DFT (PBEsol) run on MgAu5Sn (space group P4/mmm) finished: heat of formation = -0.24 eV atom⁻¹
DFT-LDA run on Cs2PbCrCl6 (space group Fm-3m), spins ferromagnetic finished: near-Fermi-level density of states (DOS, window half-width ≈ 0.4 eV) = 0.199 states/eV per atom, spin polarisation in the vicinity of the Fermi level = 100 %, maximum local spin moment = 3.632 Bohr magnetons
DFT (PBE) run on W6Mn11C5 (space group C2/m) finished: heat of formation = -0.07 eV atom⁻¹
HSE06+D3 run on C7H8Cl2O4 (space group C2) finished: lattice parameter a = 14.17 Å, unit-cell edge length b = 8.931 Å, lattice parameter c = 9.801 Å, theoretical density = 1.582 g/cm³, average nearest-neighbor distance = 1.217 Å, lattice angle β of the conventional cell = 129.8 deg [experimental value: a = 14.253, b = 8.979, c = 9.711 Å (single crystal, 100 K, single-crystal X-ray diffraction, on the paper's own axes)]
PBEsol+DMFT run on RbMoTeO6 (space group P-31m) finished: largest local d moment surviving at long times in the paramagnet = 0.458 Bohr magnetons, instantaneous d-shell moment (maximum over sites) = 1.613 Bohr magnetons, quasiparticle mass enhancement 1/Z = 1.519
r2SCAN meta-GGA run on Li3CuBr6 (space group R3) finished: maximum local spin moment = 0.645 Bohr magnetons
r2SCANh run on CdHgZn2Te4 (space group Pm), +2.4% biaxial strain in the (001) plane finished: calculated min. direct gap = 1.063 eV
HSE06 hybrid DFT run on HgPbZn8Se6Te4 (space group C2) finished: cell volume per atom = 27.4 Å^3/atom
r2SCAN meta-GGA run on Nb2Co2GaAs (space group I-42d) finished: orientationally averaged effective hole mass (harmonic average) = 0.434 m_e
DFT-LDA run on Ti3Pd4Si4 (space group Immm) finished: near-Fermi-level density of states (DOS, window half-width ≈ 0.4 eV) = 0.609 states/eV per atom
MACE-MPA-0+D3(BJ) (machine-learned potential) run on In2Sc3BN6 (space group Pm) (remark: without LO-TO splitting) finished: highest phonon wavenumber at q = 0 (without LO–TO splitting) = 1172 cm^-1
DFT (PBEsol) run on Zr2FeRh (space group P4/mmm) finished: net spin moment = 0.19 μB/atom
rVV10 run on Sr3In2O4Te2 (space group R-3m), under 4.5 GPa pressure finished: ΔV/V0 = -7.010 %
PBEsol+D3 run on SO2 (space group Aea2), at 0.5 GPa finished: cell volume per atom = 14.1 Å^3/atom [experimental value: SO2 (Aea2) at ambient pressure: volume 18.45 Å³/atom (143 K, diffraction)]
HSE06 hybrid DFT run on Ru2CoPt4Al (space group P4/mmm) (remark: not the ground state; doubtful) finished: heat of formation = -0.39 eV atom⁻¹
r2SCANh run on RbKCdO2 (space group I4mm), -3% biaxial strain in the (001) plane finished: calculated energy gap = 2.75 eV
HSE06+D3(BJ) run on C7H4Br2Se (space group P2_1/m) (remark: doubtful) finished: orientationally averaged effective hole mass (harmonic average) = 3.146 m_e
HSE06 hybrid DFT run on Na4CuCl5 (space group R3m) finished: calculated min. direct gap = 3.116 eV
DFT (PBEsol) run on Ta4TiC5 (space group R-3m) finished: heat of formation = -0.76 eV atom⁻¹
r2SCAN meta-GGA run on BaLa2SnO6 (space group R-3) finished: orientationally averaged effective hole mass (harmonic average) = 1.143 m_e
rev-vdW-DF2 run on VSn2Pt2Se10 (space group P-3m1) finished: net spin moment = 0.08 μB/atom
HSE06 hybrid DFT run on LaCoGe6 (space group P4/mmm) finished: cell volume per atom = 19.3 Å^3/atom
r2SCAN+D3(BJ) run on C10H12N2O8S2 (space group P-1), under 2 GPa pressure finished: calculated min. direct gap = 3.905 eV
DFT (PBEsol) run on CaAu4In2 (space group I4/mmm) finished: cell volume per atom = 20.2 Å^3/atom